Computed values

HgS in F-43m, on the lattice of HgSe by HSE06 -> calculated band gap 0.00 eV [measured: HgS (F-43m): optical gap = 0.54 eV (film, absorption edge from transmission and reflection)]
PbSnSeTe in R3m by PET-OMat-S (machine-learned potential) -> volume 31.6 Å³ per atom